DFT results

3R-LaCuO2 by PET-OMAD-S (machine-learned potential) -> volume 18.0 Å^3/atom; vs experimental value: volume = 18.10 Å³/atom (diffraction)
α-CuInSe2, biaxially strained by -1% in the (001) plane by DFT (PBE) -> volume 25.2 Å^3/atom; vs experimental value: unstrained CuInSe2 (I-42d): volume = 24.26 Å³/atom (diffraction)
trigonal FeCo4Ni (P3m1), biaxially strained by +0.5% in the (0001) plane by SevenNet-0 (machine-learned potential) -> volume 11.0 Å^3/atom
tetragonal PbSn4Te5 (I4/mmm) by optB86b-vdW -> volume 32.6 Å^3/atom